Calculated properties

When V2CdBr6 (space group C2/m) is calculated with HSE06+D3 (remark: not the ground state), the total magnetic moment per atom is 0.67 μ_B/atom.
When a neutral Mn-on-Ni antisite (site 5 of 5) in tetragonal Ni14MnMo (space group P4/mmm, No. 123) (32 atoms per supercell, pure elements as reference) is calculated with SevenNet-0 (machine-learned potential), the formation energy E_f is 0.16 eV.
When a neutral Cd vacancy defect (site 2 of 5) in monoclinic ZnCd5S4Se2 (space group Cm, No. 8) (24-site supercell) is calculated with DFT-r2SCAN (remark: doubtful: the moment doesn't fit the electron count, so bands are partly filled on this k-mesh), the net spin magnetic moment per cell is 1.78 Bohr magnetons and the largest local spin magnetic moment μ_spin is 0.349 Bohr magnetons.
We ran DFT-PBEsol on a neutral Au-on-Sn antisite (next to 2 Sn) in triclinic Sn3AuSr3 (space group P-1, No. 2) (28 atoms per supercell, pure elements as reference) and found that its formation energy E_f is 0.43 eV.
When tetragonal Al4NiCoIr2 (space group P4/mmm, No. 123) is calculated with LDA (VWN), the electronic DOS in a window of about ±0.4 eV centered on the Fermi energy is 0.429 states/eV per atom and the largest local spin magnetic moment μ_spin is 0.000 Bohr magnetons.
We ran SCAN+rVV10 on Te on the Se site (site 1 of 3) in monoclinic Hg2Cd2SSe3 (space group Pm, No. 6) (substitution level 1/12) (remark: doubtful: it includes the strain energy of another functional's geometry) and found that its substitution energy E_sub is 0.26 eV.
When Ru on the Ir site in cubic NiIrNbMg (space group F-43m, No. 216) (substitution level 1/8) is calculated with DFT-r2SCAN, the electronic DOS in a window of about ±0.4 eV centered on the Fermi energy is 0.805 states/eV per atom.
When PbSe (Fm-3m) is measured, the band gap is 0.27 eV (cubic, 300 K). We ran LAK on rock salt lead selenide and found that its calculated widest gap in the density of states around EF is 1.020 eV and its calculated electronic gap between occupied and empty levels is 1.020 eV.
When Ru substituting for Co (site 4 of 4) in IrCo (space group R3m) (25% Ru) is calculated with MGGAC (remark: not the ground state), the electronic DOS in a window of about ±0.4 eV centered on the Fermi energy is 0.951 states/eV per atom, the spin polarization near EF is -19.37 %, the net spin magnetic moment per cell is 6.03 Bohr magnetons and the largest local spin magnetic moment μ_spin is 2.036 Bohr magnetons.
We ran DFT-HSE06 on the (110) surface plane of cubic Zn2AgSc (space group F-43m, No. 216) (11.3 Å thick film) (remark: doubtful: it includes the strain energy of another functional's geometry) and found that its specific surface energy is 1.18 J m-2.
We ran DFT-r2SCAN on the (100) surface plane of orthorhombic MoYO3 (space group Pnma, No. 62) (5.9 Å thick film) (remark: not the ground state; doubtful: the cell's symmetry or starting geometry may have kept it from a lower structure) and found that its EA is 3.43 eV.
We ran DFT-HSE06 on triclinic RuNiCo6Rh4 (space group P-1, No. 2) and found that its electronic DOS in a window of about ±0.4 eV centered on the Fermi energy is 0.365 states/eV per atom, its spin polarization near EF is -28.61 % and its largest local spin magnetic moment μ_spin is 2.350 Bohr magnetons.
When the (110) surface plane of tetragonal Zn4FeSc5 (space group P4/mmm, No. 123) (6.8 Å thick film) is calculated with HSE12, the calculated energy gap is 0.00 eV.
When the (100) surface of PbTe2 (space group I4/mcm) (10.3 Å film) is calculated with MS1 (remark: doubtful: it includes the strain energy of another functional's geometry), the specific surface energy is 0.23 J m-2.
We ran HISS on the (100) surface plane of tetragonal NbTl2CsTe4 (space group I-42m, No. 121) (12.3 Å thick film) and found that its ionisation energy is 5.73 eV.
We ran DFT (LDA) on the (110) surface plane of tetragonal AlZr4 (space group I4/m, No. 87) (19.8 Å thick film) (remark: doubtful: it includes the strain energy of another functional's geometry) and found that its specific surface energy is 2.31 J m-2.
When a neutral Pd-on-Ag antisite (site 2 of 2) in orthorhombic Ag3Pd (space group Pmmn, No. 59) (32-site supercell) is calculated with DFT-r2SCAN, the average outward breathing displacement of the defect's nearest neighbours is -0.016 Å and the largest host-atom relaxation distance is 0.022 Å.
We ran PET-OMat-S (machine-learned potential) on Sb on the Se site (next to 6 Ge) in monoclinic Sn2Ge5Se2Te5 (space group Cm, No. 8) (substitution level 1/6) and found that its substitution energy E_sub is 0.80 eV.
When a neutral Se vacancy defect (5-fold site) in rhombohedral La3MgBa3Se8 (space group R-3m, No. 166) (30 atoms per supercell, pure elements as reference) is calculated with DFT-HSE06 (remark: doubtful: it includes the strain energy of another functional's geometry), the formation energy E_f is 4.85 eV.
When monoclinic Cu3Pt2 (space group Pm, No. 6) is calculated with HSE12s, the electronic DOS in a window of about ±0.4 eV centered on the Fermi energy is 0.338 states/eV per atom.
When Ta2NbV3N6 (space group P-6) is calculated with DFT-r2SCAN, the lattice parameter along the a axis is 5.061 Å and the lattice parameter c is 5.656 Å.
In the lab, SrS2 (C2/c) shows a band gap of 2.47 eV (nanostructure, diffuse reflectance). We ran r2SCAN+rVV10 on Cl on the S site in monoclinic SrS2 (strontium disulfide) (space group C2/c, No. 15) (substitution level 1/16) (remark: doubtful) and found that its calculated widest gap in the density of states around EF is 0.605 eV.
We ran DFT-r2SCAN on the (10-11) surface plane of hexagonal Cu2Hf (space group P6/mmm, No. 191) (11.2 Å thick film) and found that its average nearest-neighbor distance is 2.498 Å, its film thickness t from the outermost nuclear positions is 9.800 Å and its smallest interatomic separation is 2.392 Å.
We ran DFT (LDA) on the (001) surface plane of orthorhombic NiTi3 (space group Cmcm, No. 63) (6.1 Å thick film) and found that its electronic DOS in a window of about ±0.2 eV centered on the Fermi energy is 1.730 states/eV per atom.